We ran HSE on orthorhombic Ga₂O₃ (space group Pbcn) and found that its theoretical Eg (direct) is 4.46 eV. In the lab, Ga2O3 (β, C2/m) shows a smallest direct gap of 4.9 eV (ARPES).
We ran HSE on KCuHfTeS2 (space group Cmcm) and found that its theoretical Eg (direct) is 0.48 eV.
When orthorhombic Cd₃I₄Cl₂ (space group Pmmn) is calculated with r2SCAN+rVV10, the theoretical Eg (direct) is 2.89 eV.
When rhombohedral TaCuCl₆ (space group R3) is calculated with HSE, the theoretical Eg (direct) is 1.93 eV.
We ran r²SCAN on NaLiSO4 (space group P63) and found that its theoretical Eg (direct) is 5.71 eV.
We ran HSE on Ca2CdAs2 (space group Cmc21) and found that its theoretical Eg (direct) is 1.63 eV. Measurements on Ca2CdAs2 (Cmc21) find a band gap of 1.0 eV (UV/vis absorption).
When orthorhombic HgBaO₂ (space group Pnnm) is calculated with HSE, the theoretical Eg (direct) is 4.36 eV and the theoretical E_gap with SO coupling is 3.95 eV.
We ran HSE on Ga2S3 (space group C2) and found that its theoretical Eg (direct) is 2.92 eV. In the lab, Ga2S3 (Cc) shows a band gap of 3.2 eV.
When TlBH4 (space group P4/nmm) is calculated with HSE, the theoretical Eg (direct) is 5.09 eV.
We ran HSE on CdCl2-type MgCl₂ and found that its theoretical Eg (direct) is 6.89 eV. As measured, it has a band gap of 9.2 eV.
When monoclinic AlNa₂BS₄ (space group C2) is calculated with HSE, the theoretical Eg (direct) is 4.86 eV.
We ran HSE on rhombohedral NbCuCl₆ (space group R3̄) and found that its theoretical Eg (direct) is 1.67 eV.
We ran HSE on trigonal Be₂CaP₂ (space group P3̄m1) and found that its theoretical Eg (direct) is 2.24 eV.
When rhombohedral Ti₂CdBaO₆ (space group R3) is calculated with r2SCANh, the theoretical Eg (direct) is 3.87 eV and the calculated density is 6.04 g/cm³.
We ran HSE on CaGeO₃ wollastonite and found that its theoretical Eg (direct) is 5.59 eV.
We ran HSE on monoclinic CaCdSe₄C₄N₄ (space group C2) and found that its theoretical Eg (direct) is 3.66 eV.
When orthorhombic BiLiO₂ (space group Ibam) is calculated with HSE, the theoretical Eg (direct) is 3.26 eV.
We ran HSE on tetragonal KH₄ClF₄ (space group I4̄2m) and found that its theoretical Eg (direct) is 7.52 eV.
When trigonal BeSrAsH (space group P3m1) is calculated with HSE, the theoretical Eg (direct) is 3.09 eV, the calculated density is 4.42 g/cm³ and the ΔE vs. competing phases is -89 meV/atom.
We ran HSE on rhombohedral GaBr₃Cl₆ (space group R32) and found that its theoretical Eg (direct) is 2.80 eV.
When orthorhombic PdSeS (space group P2₁2₁2₁) is calculated with HSE, the theoretical Eg (direct) is 1.54 eV. When PdSeS (alloy, Pbca) is measured, the band gap is 0.65 eV.
When orthorhombic RbGeBrCl₂ (space group Pna2₁) is calculated with HSE, the theoretical Eg (direct) is 3.89 eV.
When rhombohedral ZrZn₂O₄ (space group R3̄m) is calculated with HSE, the theoretical Eg (direct) is 4.16 eV.
We ran HSE on monoclinic AgPH₂Se₂ (space group C2/m) and found that its theoretical Eg (direct) is 2.02 eV.